DFT (PBEsol) gives ZrTi₂O in Cmmm (remark: without LO-TO splitting) a highest optical phonon frequency at Γ of 544 1/cm. vdW-DF-cx gives Sr₂WCO₆ in P1̄ a theoretical band gap of 1.39 eV. vdW-DF2 predicts that TaMoCo2 in Cmmm has a lowest zone-center optical phonon frequency (negative if imaginary) of 50.49 1/cm. hybrid DFT (HSE06) predicts that BeZn₃Se₄ in R3m has an a-axis length of 3.935 Å, a lattice parameter c of 38.71 Å, a mass per unit volume of 5.001 g/cm³ and an average nearest-neighbor distance of 2.374 Å. revTPSS gives ordered Nb₀.₅Ta₀.₅WSi in Fmm2 (remark: doubtful: it includes the strain energy of another functional's geometry) a formation energy from the elements of -0.42 eV atom⁻¹. MACE-MPA-0 (machine-learned potential) gives BaV₂As₂O₁₁ in R3̄m a lowest zone-center optical phonon frequency (negative if imaginary) of -344.8 1/cm. r2SCAN+D3(BJ) gives Sc₃Sb in Pm3̄n a theoretical band gap of 0.00 eV. hybrid DFT (HSE06) gives MgInAlS₄ in I4̄ a theoretical band gap of 3.57 eV. r2SCAN+rVV10 predicts that CdI2-type SiS2 in P-3m1 has a volume per atom of 18.2 Å3/atom. In the lab, SiS2 (I-42d) shows a volume of 21.34 Å³/atom (diffraction). PET-OMat-S (machine-learned potential) predicts that WRuNi2 in P4/mmm (remark: without LO-TO splitting) has a highest optical phonon frequency at Γ of 244 1/cm. DFT (PBEsol) gives YIn₄P₅ in I4̄m2 (remark: without LO-TO splitting) a highest optical phonon frequency at Γ of 339 1/cm. PET-OMat-S (machine-learned potential) predicts that D019 Fe3Ga in P63/mmc (+1.6% biaxial strain in the (10-10) plane, other dimensions held) has a lowest zone-center optical phonon frequency (negative if imaginary) of 117.8 1/cm. CAM-B3LYP gives LiK₂BiCl₆ in R3 a theoretical minimum direct band gap of 7.739 eV. DFT (PBEsol) predicts that Ga₄Al₃As₇ in R3m has a volume per atom of 22.7 Å3/atom. HSE12 predicts that CsNbO3 in R3m (on the lattice of TlNbO3) (remark: without LO-TO splitting) has a highest optical phonon frequency at Γ of 655 1/cm. DFT (PBEsol) predicts that ordered In₀.₅Ga₀.₅AsO₄ in P1̄ has an aggregate shear-wave velocity VS of 4.078 km s⁻¹ and an elastic Debye temperature θD of 622.4 K.